First-principles data

Calculations on orthorhombic chromium monocarbide (space group #63) with PET-OMat-S (machine-learned potential) yield a mean atomic volume of 8.1 Å^3/atom. Calculations on CuHg2AlTeS3 (space group P1) with DFT-r2SCAN (remark: without LO-TO splitting) yield an ω_max(Γ) of 422 1/cm. Calculations on tetragonal Cr6AlSi (space group #123) with optB88-vdW (remark: doubtful) yield a magnetization M of 0.59 μB per atom. Calculations on LiHfPtIn (space group F-43m) with evGW@r²SCAN yield a computed lowest direct band-gap energy E_dir of 2.390 eV. With r²SCAN+SOC, we obtain for hexagonal rhodium monophosphide (space group #194) a mean atomic volume of 14.4 Å^3/atom. Calculations on HgZn3STe3 (space group P3m1) (+0.8% biaxial strain in the (10-10) plane) with GAM yield a strain energy of 0.487 meV per atom and an average of the two in-plane principal stresses (tension taken as positive) of 0.426 GPa. Calculations on TaAu (space group P4/mmm) (3 + 3 superlattice) with EAM (force field) (remark: doubtful: it relaxed to a cell whose proportions differ from the given one's by over 8%) yield a mean atomic volume of 18.1 Å^3/atom. Calculations on tetragonal YCuGa2Al4 (space group #123) with DFT-HSE06 yield a DOS within ~0.2 eV of EF of 0.227 states/eV per atom. Calculations on rhombohedral RbSnAs (space group #160) with PBEsol0 yield a computed lowest direct band-gap energy E_dir of 1.369 eV. Calculations on cubic Sc4PSe3 (space group #221) ((111) in-plane biaxial strain of +2%) with PET-OMAD-S (machine-learned potential) yield a mean atomic volume of 19.6 Å^3/atom. With TASK, we obtain for monoclinic Ag2ZnGeSe3S (space group #8) an orientationally averaged effective hole mass (harmonic average) of 0.365 mₑ. With DFT-r2SCAN, we obtain for rock-salt CaO (space group Fm-3m) (+1% biaxial strain in the (110) plane) a mean atomic volume of 14.1 Å^3/atom. When unstrained CaO (Fm-3m) is measured, the volume is 13.92 Å³/atom (300 K, diffraction). Calculations on trigonal Ni2Ga2Sn (space group #164) with DFT-r2SCAN yield an enthalpy of formation of -0.24 eV/atom. Calculations on cubic InLiSn (space group #216) with PET-OMat-S (machine-learned potential) yield a mean atomic volume of 23.4 Å^3/atom. In the lab, InLiSn (F-43m) shows a volume of 24.80 Å³/atom (diffraction). Calculations on tetragonal FeMo5Ge2 (space group #115) with DFT-HSE06 yield a DOS within ~0.4 eV of EF of 0.432 states/eV per atom, a spin polarization P close to the Fermi level of 4.18 %, a largest on-site spin moment of 3.158 Bohr magnetons and an energy of mixing ΔE_mix (reference states: Fe3Ge and Mo3Ge, both in space group Pm-3n) of 119.5 meV per atom. Calculations on Zn3Ge (space group Pm-3m) with DFT-PBEsol (remark: without LO-TO splitting) yield an ω_max(Γ) of 163 1/cm. Calculations on Na2PbSnCl6 (space group R3) (-3% uniaxial strain along [0001]) with HSE06+BSE yield an Eb (lowest direct exciton) of 0.851 eV, a lowest optically allowed excitonic transition energy of 3.607 eV and a refractive index n at 589 nm with electron-hole interaction of 2.244. Calculations on hexagonal ZrZnIn (space group #194) with DFT-HSE06 yield a DOS within ~0.2 eV of EF of 0.750 states/eV per atom. Calculations on rutile-type ruthenium oxide (sheared by +1.12% between the [100] and [001] axes) with DFT-PBEsol yield a DOS within ~0.2 eV of EF of 0.585 states/eV per atom, a direction-averaged ωp of 3.639 eV, an orientation-averaged ρλ product of 11.70 10⁻¹⁶ Ω m², a strain energy of 0.462 meV per atom and a tangential stress of 1.291 GPa. In experiments on unstrained RuO2 (P42/mnm), the plasma energy is 5.22 eV (Drude term of Drude-Lorentz fit, bulk). With SOGGA, we obtain for trigonal Ca3Zn5O8 (space group #156) an orientationally averaged effective hole mass (harmonic average) of 1.158 mₑ. With WC, we obtain for NiAg2Zn3 (space group P4/mmm) a DOS within ~0.2 eV of EF of 0.379 states/eV per atom. With DD-r²SCANH, we obtain for orthorhombic In2STe2 (space group #44) a computed lowest direct band-gap energy E_dir of 2.031 eV. With DFT-PBEsol, we obtain for hexagonal calcium nitride (space group #194) a computed bandgap energy of 0.69 eV. Measurements on Ca3N2 (α, anti-bixbyite, Ia-3) find a band gap of 1.55 eV. Calculations on ZrMo2N3 (space group P-6m2) with DFT-r2SCAN yield a mass density of 8.457 g/cm3, a mean NN distance of 2.166 Å, a lattice constant a of 2.957 Å, a cell parameter along the c axis of 16.87 Å and a mean distance d_avg of the 6 nearest atoms from the Mo site of 2.156 Å.